Simulation summary

[r2SCAN] Cu3PSe2S2 (Pmn21): static dielectric constant = 11.5
[r²SCAN+rVV10] Ag2 Ge1 Te3 (Imm2, no. 44): volume = 30.8 Å³ per atom
[r2SCAN] Au3 Hg7 (C2/m, no. 12): volume = 23.5 Å³ per atom
[r²SCAN's bands fitted to HSE06's (with spin-orbit coupling)] Al1 C1 O1 Sc1 (R3̄m, no. 166), temperature: 900, bands: hse06, carriers: electrons, doping: 19: band gap of the bands used, in HSE06 with spin-orbit coupling = 1.19 eV
[HSE06] Cu2ZnSiS4 (Pmn21), temperature: 300: lattice thermal conductivity in its best direction at 300 K by the Boltzmann equation in HSE06 = 6.92 W/(m K), mean lattice thermal conductivity with one isotope of each element at 300 K by the Boltzmann equation in HSE06 = 6.30 W/(m K), share of the heat-carrying phonons' scattering that is by four-phonon collisions at 300 K by the Boltzmann equation in HSE06 = 13.0 %, free path beyond which half of the heat is carried at 300 K by the Boltzmann equation in HSE06 = 170.7 nm, lattice thermal conductivity along a at 300 K by the Boltzmann equation in HSE06 = 6.47 W/(m K), lattice thermal conductivity along b at 300 K by the Boltzmann equation in HSE06 = 5.40 W/(m K)
[HSE06+D3] Bi1 Ga2 Sb1 (I4̄2d, no. 122): formation energy = -0.07 eV per atom
[Boltzmann equation in r²SCAN, with Na's mass set to 6.9] O3-NaScO₂ (R3̄m, no. 166), temperature: 300, grain: 20, mass of: Na, mass: 6.9: mean lattice thermal conductivity in grains of 20 nm at 300 K by the Boltzmann equation in r2SCAN, with one element's mass changed = 8.90 W/(m K)
[r²SCAN, with independent particles] Al1 Cu4 Pr1 (Cmmm, no. 65): film's extinction coefficient k at 365 nm = 1.91, film's refractive index n at 365 nm = 2.22
[r2SCAN] Gd₂O₂Te (gadolinium oxytelluride) (I4/mmm, no. 139): formation energy = -3.19 eV per atom
[r2SCAN] Mg2 O4 V1 (I4/mmm, no. 139): largest atomic moment = 0.72 μB, magnetisation = 0.00 T, lead of parallel spins over the best other order = -82 meV per magnetic atom
[Boltzmann equation in r²SCAN+U] Mg2 Mn1 Nb2 O8 (C2/c, no. 15) (remark: without scattering by spins): ratio of the best direction's lattice thermal conductivity to the worst's at 300 K by the Boltzmann equation in r2SCAN+U = 1.53, lattice thermal conductivity in its worst direction at 300 K by the Boltzmann equation in r2SCAN+U = 4.02 W/(m K), mean lattice thermal conductivity in r2SCAN+U at 300 K = 4.83 W/(m K)
[Meep, on r²SCAN with the gap of HSE06] Fe₂TiO₅ (ferric titanate) (Cmc2₁, no. 36): contrast of the mask's dense lines = 99.9 %, mask's difference in best focus between two pitches = 8.8 nm
[r2SCAN] Ca2 Ge4 Ir4 Y1 (I4̄2m, no. 121): net magnetic moment = 0.00 μB per atom
[perturbation theory (r²SCAN)] Cd1 In1 Sb1 Te1 (Pca2₁, no. 29), temperature: 600, bands: hse06, carriers: holes, doping: 19: electronic permittivity, as AMSET was given it = 10.0
[r2SCAN] Bi2 Fe1 O6 (P2₁/m, no. 11): net magnetic moment = 0.00 μB per atom
[r²SCAN with the coupling to phonons] Al5 Cu7 Zr1 (Imm2, no. 44): Sommerfeld coefficient γ in r2SCAN, with any correction for spin-orbit coupling = 10.06 mJ/(mol K²)
[r²SCAN+U] Mn1 O6 Sn2 Zn1 (R3, no. 146): largest atomic moment = 4.20 μB, magnetisation = 0.00 T, lead of parallel spins over the best other order = -1 meV per magnetic atom
[r²SCAN, for the best-conducting or the mean polarisation] Th3CoPd2 (P21/m): energy of the lowest plasmon for the best-conducting or the mean polarisation = 12.99 eV
[HSE06] Ga2 Hg1 O4 (Fd3̄m, no. 227): computed band gap = 2.18 eV
[r2SCAN] As2 Rh3 Y1 (Pmmn, no. 59): density = 9.09 g/cm³, energy above competing phases = 0 meV/atom, cohesive energy = 5.30 eV/atom, states at Fermi level = 0.68 per eV per atom
[phonons at Γ and the response to a field (r²SCAN+rVV10)] Ag1 Ga1 Te3 Zn1 (Cm, no. 8): static permittivity, as AMSET was given it = 11.8, polar phonon's effective energy = 24 meV
[r²SCAN+rVV10] CuGeON (Pmc21), (012) surface (remark: may be polar): surface energy = 1.32 J/m²
[HSE06] Y3InO6 (R-3): computed least direct gap = 5.39 eV, computed band gap with spin-orbit coupling = 5.21 eV, density = 5.51 g/cm³, energy above competing phases = 8 meV/atom [observed: Y1.5In0.5O3 (alloy, Ia-3): band gap = 4.7 eV (film, UV-vis transmission)]
[r²SCAN+rVV10] Ga2 Sr1 Te4 (Cccm, no. 66): density = 5.33 g/cm³, energy above competing phases = -20 meV/atom, cohesive energy = 3.45 eV/atom